BaCdMgTe3 in Cmcm was studied in PET-MAD-S 1.6 (machine-learned potential), where its atomic volume equals 32.7 Å³ per atom. zirconium(IV) telluride in R-3m, rhombohedral (+0.5% biaxial strain in the (0001) plane) was studied in BEEF-vdW, where its atomic volume equals 33.9 Å³ per atom. Nb3Ga in Pmmn, orthorhombic was studied in HSE06, where its atomic volume equals 17.2 Å³ per atom. Measurements on Nb3Ga (Pm-3n) find a volume of 17.21 Å³/atom (diffraction). Sn2Ge3Si3 in R3m, rhombohedral was studied in SevenNet-0 (machine-learned potential), where its atomic volume equals 25.0 Å³ per atom. Within PET-OMat-S (machine-learned potential), Pt2Cu in I4/mmm, tetragonal is found to have an atomic volume of 14.4 Å³ per atom. Within PBEsol, CaYZn in I4mm is found to have an atomic volume of 27.0 Å³ per atom. Within SG4, Ba3SrCa2F6 in C2/m is found to have an atomic volume of 26.4 Å³ per atom. Within PBEsol, LiNbO3-type MgTiO3 in R3c (-1% uniaxial strain along [11-20]) is found to have an atomic volume of 10.1 Å³ per atom. In the lab, unstrained MgTiO3 (R-3) shows a volume of 10.25 Å³/atom (diffraction). Within r2SCAN, Cu2In2SnSb in P-4m2, tetragonal is found to have an atomic volume of 21.8 Å³ per atom. Within PET-MAD-S 1.6 (machine-learned potential), Pt5InGa in P4/mmm, tetragonal is found to have an atomic volume of 16.4 Å³ per atom. Within PBEsol, Ag5Ge in C2/m, monoclinic is found to have an atomic volume of 16.7 Å³ per atom. Within r²SCAN+rVV10, Ge2NiF6 in P-3, trigonal (remark: doubtful) is found to have an atomic volume of 13.5 Å³ per atom. InGaTe in P3m1, trigonal (+2% uniaxial strain along [0001]) was studied in HISS+SOC, where its atomic volume equals 28.1 Å³ per atom. Within PET-OMAD-S (machine-learned potential), Sn3Si5GeC3 in Cm (+3% biaxial strain in the (001) plane) is found to have an atomic volume of 18.9 Å³ per atom. Ba2SiTe4 in P21/m, monoclinic was studied in HSE06, where its atomic volume equals 38.1 Å³ per atom. Within PBEsol, LiRhF4 in Cmmm, orthorhombic (+1.2% uniaxial strain along [010]) is found to have an atomic volume of 11.5 Å³ per atom.